{"compound": "CuLaOSe", "space_group": "#129", "system": "(110) biaxial strain, ε = +2%", "method": "GGA-PBE", "remark": "doubtful", "⟨σ_∥⟩ (tension positive) [GPa]": 2.263}
{"compound": "VNb₃C₃Si", "space_group": "#156", "method": "DFT-LDA", "density of states within about 0.4 eV of the Fermi energy [states/eV per atom]": 0.502}
{"compound": "hcp Hf", "space_group": "P63/mmc", "method": "GGA-PBEsol", "ρ_calc [g/cc]": 13.76, "mean distance to the closest neighbouring atom [Å]": 3.092, "cell parameter a [Å]": 3.156, "unit cell dimension c [Å]": 4.995, "mean distance between the hafnium site and the 12 closest atoms [Å]": 3.124, "expt.": "density = 13.36 g/cm³ (298 K, theoretical (fully dense)), a = 3.2 Å (hexagonal)"}
{"compound": "MoTi₃Si₄", "space_group": "#47", "system": "(010) biaxial strain, ε = -2.25%", "method": "r2SCAN meta-GGA", "remark": "doubtful", "strain energy E_s [meV per atom]": 14.88}
{"compound": "B2 TiRh", "space_group": "Pm-3m", "method": "r2SCAN meta-GGA", "density of states within about 0.2 eV of the Fermi energy [states/eV per atom]": 1.349, "Fermi velocity averaged over the Fermi surface [10⁵ m/s]": 3.593}
{"compound": "VHfN₂F₂", "space_group": "#6", "method": "r2SCAN meta-GGA", "maximum site-projected spin moment [Bohr magnetons]": 0.850}
{"compound": "Bi₃SbS₆", "space_group": "#160", "method": "PET-MAD-S 1.6+D3(BJ) (machine-learned potential)", "volume per atom [Å^3/atom]": 25.4}
{"compound": "Sn₂CuAuNi₄", "space_group": "#166", "method": "GGA-PBEsol", "formation energy per atom [eV/atom]": -0.17}
{"compound": "PtSnS₄", "system": "ultrathin sheet, uniaxial ε = +1% along the shortest lattice translation", "method": "BLYP", "CBM effective mass [m0]": 0.59}
{"compound": "CuPt-ordered GaInSb₂", "space_group": "#160", "method": "GGA-PBEsol", "formation energy per atom [eV/atom]": -0.08}
{"compound": "Al₄In₂N₅Sb", "space_group": "#156", "system": "(0001) biaxial strain, ε = +1%", "method": "rev-vdW-DF2", "density of states within about 0.4 eV of the Fermi energy [states/eV per atom]": 0.118, "strain energy E_s [meV per atom]": 2.646, "⟨σ_∥⟩ (tension positive) [GPa]": 2.924}
{"compound": "In₄ZnMgO₈", "space_group": "#216", "method": "SevenNet-l3i5 (machine-learned potential)", "formation energy per atom [eV/atom]": -1.70}
{"compound": "Mg2Sn", "space_group": "Fm-3m", "system": "on the lattice of Mg2Ge", "method": "DFT-LDA", "remark": "doubtful", "density of states within about 0.2 eV of the Fermi energy [states/eV per atom]": 0.059}
{"compound": "Co₃Ge₂Se₂", "space_group": "#166", "system": "+2.4% strain applied along the [0001] axis", "method": "GGA-PBEsol", "cell parameter a [Å]": 5.110, "unit cell dimension c [Å]": 13.39, "ρ_calc [g/cc]": 7.899, "mean distance to the closest neighbouring atom [Å]": 2.356, "shortest Co nearest-neighbour distance [Å]": 2.253, "longest Co bond length in the first coordination shell [Å]": 2.253}
{"compound": "MnPTe₃", "space_group": "#12", "method": "GGA-PBE", "density of states within about 0.2 eV of the Fermi energy [states/eV per atom]": 0.418, "maximum site-projected spin moment [Bohr magnetons]": 2.630}
{"compound": "WHfSi₄", "space_group": "#65", "method": "GGA-PBEsol", "volume per atom [Å^3/atom]": 14.5}
{"compound": "Nb2O5", "space_group": "Pbam", "method": "PBE0@PBE", "calculated E_g [eV]": 5.19, "expt.": "Nb2O5 (phase not stated): band gap = 3.48 eV"}
{"compound": "Ga₃InSe₄", "space_group": "#156", "method": "PBE+D3(BJ)", "CBM effective mass [m0]": 0.09}
{"compound": "Co5Pd3Si2Ge2", "space_group": "Pmm2", "system": "at 4.5 GPa", "method": "DFT-LDA", "density of states within about 0.4 eV of the Fermi energy [states/eV per atom]": 0.803, "DOS spin polarization near E_F [%]": -11.66, "maximum site-projected spin moment [Bohr magnetons]": 0.395}
{"compound": "4H-SiC", "space_group": "#186", "system": "(0001) biaxial strain, ε = -0.5%", "method": "PET-OMAD-S (machine-learned potential)", "volume per atom [Å^3/atom]": 10.3, "expt.": "unstrained SiC (24-layer polytype, R3m): volume = 10.37 Å³/atom (diffraction)"}
{"compound": "Ti", "space_group": "#225", "system": "(110) biaxial strain, ε = +3%", "method": "optB88-vdW", "density of states within about 0.2 eV of the Fermi energy [states/eV per atom]": 1.780, "Fermi velocity averaged over the Fermi surface [10⁵ m/s]": 3.313, "⟨σ_∥⟩ (tension positive) [GPa]": 4.834}
{"compound": "CoMgC", "space_group": "#180", "method": "GGA-PBE", "net magnetization [μB per atom]": 0.00}
{"compound": "NbLaS₄", "space_group": "#119", "method": "MACE-MPA-0 (machine-learned potential)", "remark": "without LO-TO splitting", "maximum zone-center phonon frequency (no LO-TO splitting) [cm⁻¹]": 319}
{"compound": "rutile TiO₂", "space_group": "#136", "system": "(001) biaxial strain, ε = -1.5%", "method": "PBE0", "calculated minimum direct band gap [eV]": 4.029, "expt.": "unstrained TiO2 (rutile, P42/mnm): smallest direct gap = 3.2 eV"}
{"compound": "Ge₃Sn₃N₈", "space_group": "#166", "system": "(112̄0) biaxial strain, ε = +2%", "method": "rSCAN", "hole effective mass (harmonic mean over directions) [m0]": 0.740}
{"compound": "VScLa₂O₆", "space_group": "#123", "system": "using the La₂ScAlO₆ cell parameters", "method": "GGA-PBEsol", "net magnetization [μB per atom]": 0.18}
{"compound": "Sc2Ge2Te5", "space_group": "P-3m1", "method": "DFT-LDA", "calculated E_g [eV]": 0.69}
{"compound": "BaPb2Ti3O9", "space_group": "Cmmm", "method": "GGA-PBEsol", "formation energy per atom [eV/atom]": -2.67}
{"compound": "AlCo₂Cr", "space_group": "#225", "method": "r2SCAN meta-GGA", "net magnetization [μB per atom]": 0.75, "expt.": "saturation moment per atom = 0.388 μB (ground state)"}
{"compound": "Fe2CoNi", "space_group": "P2/m", "method": "GGA-PBE", "formation energy per atom [eV/atom]": 0.00}
{"compound": "CuSrSb", "space_group": "#194", "system": "(0001) biaxial strain, ε = +1%", "method": "r2SCAN meta-GGA", "calculated minimum direct band gap [eV]": 0.893}
{"compound": "Mg₃SeTe₂", "space_group": "#156", "method": "GLLB-SC", "CBM effective mass [m0]": 0.24}